r2SCAN meta-GGA predicts that Ni2 Ru5 Si4 in P3m1, no. 156 (using the Ru$_5$Ni$_2$Ge$_4$ cell parameters) has a magnetization M of 0.14 Bohr magnetons per atom.
r2SCAN meta-GGA predicts that Co2 Ta1 in I4/mmm, no. 139 has a magnetization M of 0.97 Bohr magnetons per atom.
DFT-LDA gives Ag2 Co1 S4 Sn1 in I-4, no. 82 (+1% equibiaxial strain in (001)) a magnetization M of 0.00 Bohr magnetons per atom.
optB88-vdW predicts that inverse Heusler Fe$_2$CoSi in F-43m, no. 216 has a magnetization M of 1.23 Bohr magnetons per atom. Experiment gives it a saturation moment per atom of 1.22 μB (polycrystal, 5 K, SQUID magnetometry at 5 T).
DFT (PBEsol) gives Ir1 Mn1 Pt1 Ti1 in Pmmm, no. 47 (using the TiMnCoPt cell parameters) a magnetization M of 0.53 Bohr magnetons per atom.
DFT-LDA predicts that F6 Ni1 Pd1 in R-3, no. 148 (spin-parallel state) has a magnetization M of 0.25 Bohr magnetons per atom. Experimentally, F6 Ni1 Pd1 (LiSbF6 type, R-3) has a saturation moment per atom of 0.177 μB (4.2 K, magnetization vs 1/H).
DFT-LDA predicts that HfZrMn4 in F-43m (spins tetrahedral) has a magnetization M of 0.00 Bohr magnetons per atom.
HSE06 hybrid DFT gives VTe$_2$ (vanadium(IV) telluride) in P6$_3$mc, no. 186 (+0.75% equibiaxial strain in (0001)) (remark: doubtful) a magnetization M of 0.46 Bohr magnetons per atom.
r2SCAN meta-GGA gives N1 Pu1 Te1 in P4/nmm, no. 129 (under biaxial strain of +3% in the (001) plane, other dimensions fixed) a magnetization M of 1.15 Bohr magnetons per atom.
PBE+U gives Eu5 P6 Pb2 in Pbam, no. 55 a magnetization M of 2.68 Bohr magnetons per atom.
optB86b-vdW gives Rh3Co2 in R-3m a magnetization M of 0.72 Bohr magnetons per atom.
r2SCAN+D3(BJ) predicts that S1 Se1 V1 in Cm, no. 8 (antiferromagnetic order between adjacent (010) planes) has a magnetization M of 0.00 Bohr magnetons per atom.
DFT-LDA gives Co1 La1 in P6$_3$/mmc, no. 194 (+0.5% equibiaxial strain in (0001)) (remark: doubtful) a magnetization M of 0.24 Bohr magnetons per atom.
TASK predicts that VC (vanadium(IV) carbide) in P-6m2, no. 187 has a magnetization M of 0.44 Bohr magnetons per atom.
DFT (PBEsol) gives Mn4Fe4Co in I4/mmm a magnetization M of 1.56 Bohr magnetons per atom.
r2SCAN meta-GGA gives Mn1 Pd3 in P6$_3$/mmc, no. 194 a magnetization M of 1.26 Bohr magnetons per atom.
HSE12s gives Co1 Ga1 Ni1 Ta1 in F-43m, no. 216 (using the TaCoNiAl cell parameters) a magnetization M of 0.54 Bohr magnetons per atom.
WC gives In5 La1 Mn1 in P4/mmm, no. 123 (+1% equibiaxial strain in (100)) a magnetization M of 0.39 Bohr magnetons per atom.
TPSS predicts that ScNb4Fe5 in P4/mmm has a magnetization M of 0.34 Bohr magnetons per atom.
AM05 predicts that Ag1 Co3 Sn3 in Cm, no. 8 has a magnetization M of 0.16 Bohr magnetons per atom.
LDA (VWN) predicts that Al2 Fe9 Ga1 in P-3m1, no. 164 has a magnetization M of 1.71 Bohr magnetons per atom.
r2SCAN50 predicts that Cr1 Cs2 I6 In1 in Fm-3m, no. 225 (remark: not the ground state) has a magnetization M of 0.30 Bohr magnetons per atom.
PBEsol+SOC gives Ag2 Eu1 Si2 in I4/mmm, no. 139 (-1.6% equibiaxial strain in (110)) a magnetization M of 1.34 Bohr magnetons per atom.
DFT (PBEsol) predicts that Au1 Co1 Cu3 In1 in P3m1, no. 156 (using the PdAuCu$_3$In cell parameters) has a magnetization M of 0.24 Bohr magnetons per atom.
r2SCAN meta-GGA predicts that Sr2LuFeO6 in Fm-3m (-1% biaxial strain in the (001) plane) (remark: not the ground state) has a magnetization M of 0.30 Bohr magnetons per atom.
DFT-LDA predicts that Cr2 Fe1 Ga1 N1 in P4/mmm, no. 123 (+2.4% equibiaxial strain in (001)) has a magnetization M of 0.30 Bohr magnetons per atom.
r2SCAN-L predicts that Co6 Fe1 V1 in P-6m2, no. 187 (remark: doubtful) has a magnetization M of 1.05 Bohr magnetons per atom.
r2SCAN meta-GGA predicts that Mn1 Ni2 Rh1 Se8 in C2/m, no. 12 (at 1 gigapascals) (remark: not the ground state) has a magnetization M of 0.24 Bohr magnetons per atom.
DFT (PBEsol) gives Ba1 O6 Rh1 Sc1 in P-31c, no. 163 a magnetization M of 0.22 Bohr magnetons per atom.
r2SCAN+D3(BJ) gives C$_4$H$_{12}$Br$_4$FeAs in F-43m, no. 216 (applied [001]–[110] shear of +4.5%) a magnetization M of 0.23 Bohr magnetons per atom.
DFT (PBEsol) predicts that HfFe2Pd9 in P4/mmm (+2% biaxial strain in the (110) plane, other dimensions held) has a magnetization M of 0.72 Bohr magnetons per atom.
WC predicts that Al1 Cr4 Pd1 S8 in F-43m, no. 216 (collinear uudd ordering) has a magnetization M of 0.00 Bohr magnetons per atom.